{"compound": "In4Se3S", "space_group": "Imm2, No. 44", "system": "neutral native In interstitial, supercell of 32 atoms", "method": "HSE06+D3(BJ)", "remark": "doubtful: the cells may differ in a second way, such as a distortion that only some of them made, so their differences needn't come from the stated change", "theoretical maximum bandgap in the neighbourhood of the Fermi energy [eV]": 0.992}
{"compound": "wurtzite ZnSe", "system": "Zr at the Zn position, substitution level 1/24", "measured": "undoped ZnSe (wurtzite, P63mc): band gap 2.8 eV (300 K, direct)", "method": "revPBE0", "theoretical maximum bandgap in the neighbourhood of the Fermi energy [eV]": 2.097, "theoretical energy gap between occupied and unoccupied states [eV]": 0.948, "maximum spin magnetic moment on a single atom [μB]": 1.202}
{"compound": "InK6Te4Cl", "space_group": "P6_3mc, No. 186", "system": "I at the Te position (4-fold site), substitution level 1/8", "method": "DD-PBE0", "theoretical maximum bandgap in the neighbourhood of the Fermi energy [eV]": 1.714, "theoretical energy gap between occupied and unoccupied states [eV]": 1.394, "net μ_spin per cell [μB]": 1, "maximum spin magnetic moment on a single atom [μB]": 0.245}
{"compound": "Zn2SiO4-II", "system": "Rh at the Si position, substitution level 1/6", "measured": "undoped Zn2SiO4 (willemite, R-3): band gap 5.4 eV", "method": "LC-ωPBE", "theoretical maximum bandgap in the neighbourhood of the Fermi energy [eV]": 8.084, "theoretical energy gap between occupied and unoccupied states [eV]": 8.084, "net μ_spin per cell [μB]": 1, "maximum spin magnetic moment on a single atom [μB]": 0.567}
{"compound": "BaH2TeO2F4", "space_group": "Pmn2_1, No. 31", "system": "Bi at the Te position, substitution level 1/4", "measured": "undoped BaH2TeO2F4 (Pmn21): optical gap 5.9 eV", "method": "SCAN+rVV10", "theoretical maximum bandgap in the neighbourhood of the Fermi energy [eV]": 4.215, "theoretical energy gap between occupied and unoccupied states [eV]": 0.685}
{"compound": "tetragonal HfO2", "system": "Fe at the Hf position, 6.25% Fe substitution", "measured": "undoped HfO2 (monoclinic, P21/c): band gap 5.7 eV", "method": "HSE06", "theoretical maximum bandgap in the neighbourhood of the Fermi energy [eV]": 2.136, "theoretical energy gap between occupied and unoccupied states [eV]": 2.136, "net μ_spin per cell [μB]": 4, "maximum spin magnetic moment on a single atom [μB]": 3.384}
{"compound": "TlKRb2Br4", "space_group": "P2/m, No. 10", "system": "Te at the Br position (next to 2 K, 3 Rb and 1 Tl), substitution level 1/16", "method": "LC-ωPBE", "remark": "doubtful", "theoretical maximum bandgap in the neighbourhood of the Fermi energy [eV]": 6.430}
{"compound": "BaH2SiP4O14", "space_group": "P-1", "system": "N substituting for O (site 5 of 7), 3.57% N", "method": "HSE06", "theoretical maximum bandgap in the neighbourhood of the Fermi energy [eV]": 4.006, "theoretical energy gap between occupied and unoccupied states [eV]": 3.801, "net μ_spin per cell [μB]": 1}
{"compound": "Zr2TiNi4Sb4", "space_group": "I-42m", "method": "PBEsol", "theoretical maximum bandgap in the neighbourhood of the Fermi energy [eV]": 0.504, "theoretical energy gap between occupied and unoccupied states [eV]": 0.504}
{"compound": "BeAg2SiTe4", "space_group": "I-4", "method": "HSEsol", "theoretical maximum bandgap in the neighbourhood of the Fermi energy [eV]": 1.650, "theoretical energy gap between occupied and unoccupied states [eV]": 1.650}
{"compound": "LiCa2NTe", "space_group": "P4/mmm", "system": "neutral Cu interstitial, 30-atom cell", "method": "HSE06", "theoretical maximum bandgap in the neighbourhood of the Fermi energy [eV]": 1.177, "theoretical energy gap between occupied and unoccupied states [eV]": 0.000}
{"compound": "rock-salt GaN", "space_group": "Fm-3m", "measured": "GaN (P63mc): band gap 3.4 eV (bulk)", "method": "HSE12", "theoretical maximum bandgap in the neighbourhood of the Fermi energy [eV]": 2.405, "theoretical energy gap between occupied and unoccupied states [eV]": 2.405}